DFT results

Crystal; Symmetry; Case; Method; Result; observed
CdSn₂ZnO₄; Imm2; at 6 GPa; r2SCAN+D3(BJ); "unit cell dimension a 5.355 angstrom; unit-cell parameter b 5.546 angstrom; unit-cell edge length c 7.817 angstrom; theoretical density 6.856 g/cm^3; average nearest-neighbor distance ⟨d_NN⟩ 2.071 angstrom; smallest first-neighbour distance of zinc 2.003 angstrom"; -
ZrRu₃C; Pm3̄m; -; PBEsol; "unit cell dimension a 4.047 angstrom; theoretical density 10.19 g/cm^3; average nearest-neighbor distance ⟨d_NN⟩ 2.191 angstrom; smallest first-neighbour distance of ruthenium 2.023 angstrom; largest Ru–ligand distance in the first coordination shell 2.023 angstrom"; -
Pb₂SnTiO₆; Amm2; ε_biax = -0.5% in the (001) plane; PBEsol; "unit cell dimension a 3.975 angstrom; unit-cell parameter b 7.926 angstrom; unit-cell edge length c 8.306 angstrom; theoretical density 8.592 g/cm^3; average nearest-neighbor distance ⟨d_NN⟩ 2.041 angstrom; smallest first-neighbour distance of titanium 1.787 angstrom"; -
GeSb₂S₂Te₂; R3̄m; -; rev-vdW-DF2; "unit cell dimension a 4.066 angstrom; unit-cell edge length c 37.87 angstrom; theoretical density 5.840 g/cm^3; average nearest-neighbor distance ⟨d_NN⟩ 2.861 angstrom"; -
Cs₂PbO₃; Cmc2₁; uniaxially strained by +1% along [001]; PBE; "unit cell dimension a 11.60 angstrom; unit-cell parameter b 7.864 angstrom; unit-cell edge length c 6.247 angstrom; theoretical density 6.074 g/cm^3; average nearest-neighbor distance ⟨d_NN⟩ 2.435 angstrom; smallest first-neighbour distance of oxygen 2.060 angstrom"; Cs2PbO3 (Cmc21): a = 11.32, b = 7.84, c = 6.05 Å (on the paper's own axes)
PbZnSSe; P6̄m2; -; rev-vdW-DF2; "unit cell dimension a 4.033 angstrom; unit-cell edge length c 16.69 angstrom; theoretical density 5.422 g/cm^3; average nearest-neighbor distance ⟨d_NN⟩ 2.528 angstrom"; -
moganite (SiO2); C2/c; -; r2SCAN; "unit cell dimension a 13.81 angstrom; unit-cell parameter b 4.858 angstrom; unit-cell edge length c 8.723 angstrom; theoretical density 2.629 g/cm^3; average nearest-neighbor distance ⟨d_NN⟩ 1.612 angstrom; cell angle beta (conventional cell) 128.9 degrees"; SiO2 (α-tridymite): density = 2.26 g/cm³
Zn2SSe; P3m1; +2.4% biaxial strain in the (0001) plane; PBEsol; "unit cell dimension a 3.979 angstrom; unit-cell edge length c 18.80 angstrom; theoretical density 4.672 g/cm^3; average nearest-neighbor distance ⟨d_NN⟩ 2.376 angstrom; smallest first-neighbour distance of zinc 2.323 angstrom; largest Zn–ligand distance in the first coordination shell 2.454 angstrom"; -